Simulation summary

rhombohedral ordered Zr$_{0.8}$Ti$_{0.2}$N (R$\bar{3}$m, no. 166), sulfur-on-nitrogen substitution (SN) (site 2 of 3), doped with 20% sulfur by r2SCAN -> a-axis length 3.235 Å, c-axis length 41.97 Å, mean distance between the dopant and its 6 nearest neighbours 2.658 Å, change in average atomic volume 9.486 %
monoclinic ordered CuIn$_{0.5}$Al$_{0.5}$O$_2$ (P2/m, no. 10) by LDA -> a-axis length 5.345 Å, b lattice parameter 3.024 Å, c-axis length 5.920 Å, angle β between the conventional lattice vectors a and c 107.9 °
monoclinic ordered TaW$_{0.5}$Mo$_{0.5}$P$_2$ (Cm, no. 8) by r2SCAN -> a-axis length 8.638 Å, b lattice parameter 3.276 Å, c-axis length 8.620 Å
rhombohedral FePd (R$\bar{3}$m, no. 166) by PBE -> a-axis length 2.720 Å, c-axis length 13.04 Å, calculated density 9.681 g/cc, average nearest-neighbor distance 2.681 Å, minimum distance between any two atoms 2.681 Å
tetragonal ordered Ge$_{0.5}$Si$_{2.5}$N$_4$ (I$\bar{4}$, no. 82), carbon-on-nitrogen substitution (CN) (next to 1 Ge and 2 Si), doped with 6.25% carbon by PBEsol -> a-axis length 6.526 Å, c-axis length 6.571 Å, mean distance between the dopant and its 3 nearest neighbours 1.835 Å, change in average atomic volume 1.154 %
TaNbAsP (Imm2), Ti substituting for Nb, 20% Ti by LDA -> a-axis length 3.331 Å, b lattice parameter 3.375 Å, c-axis length 11.39 Å, mean distance between the dopant and its 6 nearest neighbours 2.518 Å, change in average atomic volume -0.414 %
trigonal SnPb$_2$SeTe$_2$ (P$\bar{3}$m1, no. 164) by r2SCAN -> a-axis length 4.500 Å, c-axis length 11.01 Å, calculated density 7.456 g/cc, average nearest-neighbor distance 3.146 Å, minimum distance between any two atoms 3.111 Å
α-Ga$_4$GeO$_8$ by PBEsol -> a-axis length 12.24 Å, b lattice parameter 3.015 Å, c-axis length 9.412 Å [experiment: a = 12.169, b = 3.005, c = 9.414 Å (diffraction, on the paper's own axes)]
InGa3S6 (R3) by PBE -> a-axis length 6.325 Å, c-axis length 17.08 Å
L11 PtCu by PBE -> a-axis length 2.744 Å, c-axis length 12.93 Å, calculated density 15.28 g/cc, average nearest-neighbor distance 2.675 Å, minimum distance between any two atoms 2.675 Å [experiment: a = 2.7, c = 12.9 Å (L1_1 (rhombohedral, ordered)); PtCu (rhombohedral mineral, R-3m): density 15.63 g/cm³ (calculated from X-ray cell)]
inverse spinel Cd$_2$SnO$_4$ (Imma, no. 74) by PBE -> a-axis length 6.506 Å, b lattice parameter 6.550 Å, c-axis length 9.556 Å
rhombohedral Mg$_3$Ni$_3$As$_4$ (R3m, no. 160) by PBEsol -> a-axis length 7.992 Å, c-axis length 9.792 Å
monoclinic Ga$_4$Al$_3$As$_7$ (Cm, no. 8) by PBE -> a-axis length 17.71 Å, b lattice parameter 4.073 Å, c-axis length 9.963 Å
orthorhombic AgCu$_2$Al (Cmmm, no. 65), platinum-on-copper substitution (PtCu), 1 in every 16 substituted by PBE -> a-axis length 5.569 Å, b lattice parameter 7.135 Å, c-axis length 2.882 Å, mean distance between the dopant and its 12 nearest neighbours 2.756 Å, change in average atomic volume 0.838 %
Mo2Se3Te (P3m1), W substituting for Mo (next to 6 Se), 1 in 8 by PBE+D3(BJ) -> a-axis length 3.332 Å, c-axis length 12.97 Å, mean distance between the dopant and its 6 nearest neighbours 2.541 Å, change in average atomic volume 0.126 %
tetragonal Fe$_3$Ga (P4/mmm, no. 123), aluminum-on-gallium substitution (AlGa), -0.75% (001) epitaxial strain, dopant fraction 1/8 by PBEsol -> a-axis length 3.591 Å, c-axis length 3.609 Å, mean distance between the dopant and its 12 nearest neighbours 2.544 Å, change in average atomic volume 0.022 %